First-principles data

DFT (PBE) run on zinc-blende Si0.5Ge0.5, -1% (001) biaxial strain (remark: without LO-TO splitting) finished: top zone-centre optical mode = 403 cm-1; vs experiment: Si0.5Ge0.5 (diamond-type random alloy, Fd-3m): highest zone-centre phonon = 490 cm⁻¹ (film, 300 K, Raman scattering)
PBE+D3(BJ) run on BiSbSe2Br2 (space group P21/m) finished: hole conductivity effective mass (directional harmonic mean) = 0.677 m_e
hybrid DFT (HSE06) run on SiO2 (space group No. 180), +4.5% axial strain along [1-100] at fixed cross-section finished: theoretical Eg (direct) = 7.307 eV; vs experiment: unstrained SiO2 (P42/mnm): optical gap = 8.75 eV (single crystal, 290 K, optical absorption threshold)
MACE-MPA-0 (machine-learned potential) run on ordered Ge0.5Si0.5O2 (space group No. 109), uniaxial [110] strain of -1% finished: cell volume per atom = 9 Å3/atom
rVV10 run on Ru5Ni2Pt (space group No. 6), at a pressure of 6 GPa finished: average DOS within approximately ±0.2 eV of the Fermi level = 1.284 states/eV per atom
DFT (LDA) run on Mg8S4Se3Te (space group No. 156), +0.75% (0001) biaxial strain finished: average electron effective mass = 0.20 m_e
SevenNet-0 (machine-learned potential) run on LuSc3Ga2Al2O12 (space group No. 146), +2.4% axial strain along [0001] at fixed cross-section (remark: without LO-TO splitting) finished: top zone-centre optical mode = 679 cm-1
DFT (PBE) run on HfTa (space group Cmmm), +3% shear strain between [001] and [010] finished: mean NN distance = 2.952 Å, minimum distance from Ta to its nearest neighbors = 2.952 Å, longest Ta–X distance (X = first-shell neighbor) = 2.969 Å
DFT (LDA) run on Hf3Nb5N8 (space group Fmm2), +3% biaxial strain in the (001) plane (remark: doubtful: the average over energy may be far from the value at the Fermi level itself, and can even change the other way) finished: average DOS within approximately ±0.4 eV of the Fermi level = 0.337 states/eV per atom
DFT (r2SCAN) run on HfWO5 (space group No. 38) (remark: doubtful: the gap is so narrow that the bands may be inverted) finished: average electron effective mass = 0.31 m_e
PET-MAD-S 1.6 (machine-learned potential) run on Li2CuInAs2 (space group R3m), at 10 GPa finished: cell volume per atom = 16 Å3/atom
DFT (PBEsol) run on Th2CeO6 (space group No. 71), uniaxial [001] strain of +1.6% (remark: doubtful) finished: average electron effective mass = 8.98 m_e